{"compound": "Sn4GeSiO8", "space_group": "P3m1, #156", "method": "mBJ", "remark": "doubtful", "reciprocal of the direction-averaged inverse hole effective mass [m0]": 1.060}
{"compound": "thortveitite-type magnesium diarsenate", "method": "r²SCAN", "CBM effective mass [m0]": 0.42}
{"compound": "B20 CoSi", "space_group": "P213", "system": "at 4 GPa", "measured": "CoSi (B20, P213) at ambient pressure: melting point 1460 °C", "method": "r²SCAN", "m.p. [K]": 2077}
{"compound": "hexagonal tungsten silicide", "system": "under biaxial strain of -1.5% in the (0001) plane", "method": "MACE-MPA-0+D3(BJ) (machine-learned potential)", "lowest zone-centre optic mode frequency (negative when imaginary) [cm^-1]": 133.2}
{"compound": "VW2MoS8 (vanadium tungsten molybdenum sulfide)", "space_group": "P3m1, #156", "system": "pressure: 0.5 GPa", "method": "PBE+D3(BJ)", "relative change in volume ΔV/V0 [%]": -0.964}
{"compound": "ZnMgBr2I2", "space_group": "Pmm2", "method": "PBE+D3(BJ)", "atomic volume [Å^3/atom]": 33.3}
{"compound": "MgCdCu2O4 (magnesium cadmium copper oxide)", "space_group": "P4mm, #99", "method": "rev-vdW-DF2", "formation energy per atom [eV atom⁻¹]": -1.10}
{"compound": "luzonite AlGa3As4", "space_group": "P-43m, #215", "method": "GFN1-xTB (tight binding)", "bulk modulus B0 [GPa]": 48}
{"compound": "thorium diantimonide (ThSb2)", "space_group": "P4/nmm, #129", "measured": "volume 28.97 Å³/atom (diffraction)", "method": "GGA-PBEsol", "atomic volume [Å^3/atom]": 28.6}
{"compound": "HfSn2SiO8", "space_group": "Pm, #6", "method": "GGA-PBE", "reciprocal of the direction-averaged inverse hole effective mass [m0]": 1.736}
{"compound": "bismuth scandium oxide (BiScO3)", "space_group": "Pnma, #62", "method": "GGA-PBEsol", "CBM effective mass [m0]": 0.56}
{"compound": "Ba2RuCrO6 (barium ruthenium chromium oxide)", "space_group": "I4/mmm, #139", "method": "PBE+U", "formation energy per atom [eV atom⁻¹]": -2.46}
{"compound": "tetradymite-type Sb2SeTe2", "space_group": "R-3m, #166", "system": "under biaxial strain of +1.6% in the (0001) plane", "measured": "unstrained Sb2SeTe2 (R-3m): band gap 0.34 eV (296 K, optical transmission)", "method": "vdW-DF-C09", "theoretical E_gap [eV]": 0.00}
{"compound": "WMoS4 (tungsten molybdenum sulfide)", "system": "ultrathin sheet, +1.5% equibiaxial in-plane strain", "method": "GGA-PBEsol", "E_vac − E_VBM [eV]": 5.84}
{"compound": "ZrTa2C3 (zirconium tantalum carbide)", "space_group": "C2/m, #12", "system": "C2/m ordered phase, 50% dissimilar pairs", "method": "GGA-PBEsol", "theoretical E_gap [eV]": 0.00}
{"compound": "cadmium metastannate (CdSnO3)", "space_group": "C2/m, #12", "system": "(001) biaxial strain, ε∥ = -3.6%, ε⊥ = 0", "method": "GGA-PBEsol", "mean in-plane stress σ∥ (positive = tensile) [GPa]": -10.14}